Sr4STe2Se (Cmmm); HSE; calculated energy gap: 2.69 eV
Zn2Zr3Sc2(11-20) surface (No. 160), 11.9 Å thick layer; HSE03; calculated energy gap: 0.00 eV
MgY2F8 (C2/m); TASK; calculated energy gap: 9.86 eV
CaGe3(101) surface (No. 139), 12.6 Å thick layer; r²SCAN; calculated energy gap: 0.00 eV; vs measured: bulk CaGe3 (I4/mmm): band gap 0 eV (a metal, no gap)
AlAg4La5(101) surface (No. 123), 11.0 Å thick layer; HSE; calculated energy gap: 0.00 eV
CdK2O2(010) surface (No. 60), 12.3 Å thick layer; r²SCAN; calculated energy gap: 1.58 eV
SbAlTe3 (No. 2); N12-SX; calculated energy gap: 0.36 eV
Na2CdSTe (P3m1), (11-20) surface, 9.1 Å film; HSE; calculated energy gap: 2.61 eV
SnCo2Ge (No. 14); HISS; calculated energy gap: 0.00 eV
Mo2P3As (Cm), (010) surface, 9.4 Å film; HSE; calculated energy gap: 0.00 eV
Al3Ga2Zr(001) surface (No. 15), 11.7 Å thick layer; r2SCAN+SOC; calculated energy gap: 0.00 eV
orthorhombic perovskite lutetium cobalt oxide(100) surface, 5.4 Å thick layer; HSE; calculated energy gap: 2.79 eV
MnAu6Ag2 (C2/m); MS-B86bl; calculated energy gap: 0.00 eV
BaSO4 (Pnma); DFT-LDA; calculated energy gap: 5.98 eV
CoCuS2, film with its surfaces parallel to the (11-20) planes, around 12 Å in thickness, indices relative to the ordered structure's axes; HSEsol; calculated energy gap: 1.33 eV
PdTi (No. 123); r2SCAN+rVV10; calculated energy gap: 0.00 eV
RuV3(001) surface (No. 63), 6.3 Å thick layer; r2SCAN+SOC; calculated energy gap: 0.00 eV
MgBi2O4 (C2/m), (010) surface, 8.4 Å film; r²SCAN; calculated energy gap: 2.50 eV
La3In2, (010) film, about 7 Å thick, with Pb for the outermost In; HSE; calculated energy gap: 0.00 eV
W2Ir2ZrHf (No. 44); r2SCAN+D3(BJ); calculated energy gap: 0.00 eV
BiZrY(100) surface (No. 129), 10.8 Å thick layer; r²SCAN; calculated energy gap: 0.00 eV
In5Ag (No. 123); HISS; calculated energy gap: 0.00 eV
WRuO5 (No. 51); HSE03+SOC; calculated energy gap: 0.00 eV
InPd7, film with its surfaces parallel to the (100) planes, ~8 Å thick; HSE; calculated energy gap: 0.00 eV